Computed values

| Formula | Symmetry | System | Theory | Remark | Result | expt. |
|---|---|---|---|---|---|---|
| KMnTe2 | I-4m2 | - | DFT-LDA | - | volume 29.2 Å³/atom | - |
| Ca2HgP2 | I4/mmm | - | PET-OMat-S (machine-learned potential) | without LO-TO splitting | top optical phonon 330 cm-1 | - |
| Ga6P2As3Sb | Pmm2 | - | DFT-LDA | doubtful: it includes the strain energy of another functional's geometry | energy of formation -0.30 eV/atom | - |
| ordered Mg0.5Zn0.5Se | P3m1 | ε_[0001] = -1%, uniaxial | PBEsol+D3+SOC | - | calculated smallest direct gap 1.440 eV | - |
| 3C-SiC | - | - | r²SCAN | - | bulk modulus 227 GPa | bulk modulus = 227 GPa (3C, Raman) |
| La2ScInO6 | R-3 | in the La2AlInO6 lattice | HSE | without LO-TO splitting | top optical phonon 789 cm-1 | - |
| AlBP2 | R3m | at p = 8 GPa | GGA-PBEsol | - | lowest optical phonon at the zone centre (negative if imaginary) 111.7 cm⁻¹ | - |
| Zr2C | P-31m | - | GGA-PBEsol | - | density of states within about 0.2 eV of the Fermi level 1.007 states/eV per atom | - |
| Ti2AuZn | I4/mmm | - | PET-OMat-S (machine-learned potential) | without LO-TO splitting | top optical phonon 214 cm-1 | - |
| SrAg5 | F-43m | at p = 1 GPa | DFT-LDA | - | volume 19.1 Å³/atom | SrAg5 (P6/mmm) at ambient pressure: volume = 21.47 Å³/atom (diffraction) |
| Pb2ZnO2Br2 | C2/m | - | BEEF-vdW | - | mean electron mass 0.50 m_e | - |
| Mg4CuAl | I422 | - | r²SCAN | doubtful: the k-mesh, or the interpolation on it, may be too coarse | lattice constant a 6.779 Å; lattice constant c 5.038 Å | - |